crystal, space group, system, functional, remark, result, measured
rhombohedral Cd5S4Se(11-20) surface, #160, thickness t = 8.5 Å, DFT (PBE), -, ionization potential 5.95 eV, -
monoclinic SnGeO4(010) surface, #14, thickness t = 4.9 Å, DFT (PBE), -, electron affinity 6.17 eV, -
trigonal W2Se3Te, #156, "Ta at the W position (next to 6 Se), on 1 of 8 sublattice sites", PBE+D3(BJ), -, substitution energy -0.87 eV, -
β-ZrNCl, -, -, LDA (VWN), -, mean electron effective mass 0.87 electron masses, -
tetragonal SrTiO3(100) surface, -, thickness t = 11.0 Å, DFT (PBEsol), -, calculated band gap 2.55 eV, "bulk SrTiO3 (perovskite, I4/mcm): band gap 3.26 eV (single crystal, 3 K, optical absorption)"
Ga2TeSe, P63mc, "sheet, 1 layer", r2SCAN+D3(BJ), doubtful, ionization potential 5.70 eV, -
orthorhombic Rb2Se3(110) surface, #36, thickness t = 18.7 Å, HSE06@PBE, -, calculated smallest direct gap 1.596 eV, -
hP12-WB2, -, "O at the B position (site 3 of 3), x_O = 12.5%", DFT (r2SCAN), -, lattice constant a 2.952 Å; lattice constant c 15.30 Å; mean distance from the doped site to its 3 nearest neighbours 1.953 Å; change in volume per atom 5.116 %, -
Ge2SeS, Pm, -, rVV10, -, shear modulus (Hill average) 22.20 GPa; Young's modulus (Hill average) 56.00 GPa; energy of mixing from GeS and GeSe in the R3m structure 6.728 meV/atom; Poisson's ratio (Hill average) 0.261; longitudinal speed of sound in a polycrystal 3.888 km/s; transverse speed of sound in a polycrystal 2.210 km/s, -
monoclinic AlGaO3(100) surface, #12, thickness t = 11.8 Å, DFT (PBE), -, calculated smallest direct gap 3.337 eV, "AlGaO3 (alloy, R-3c): band gap 6.45 eV (film, XPS energy-loss onset)"
wurtzite AlSb(10-10) surface, -, thickness t = 15.0 Å, AM05, -, electron affinity 3.61 eV, "AlSb (zincblende, F-43m): electron affinity 3.65 eV"
cubic B4P3N, #221, -, MACE-MPA-0 (machine-learned potential), -, formation energy 0.86 eV per atom, -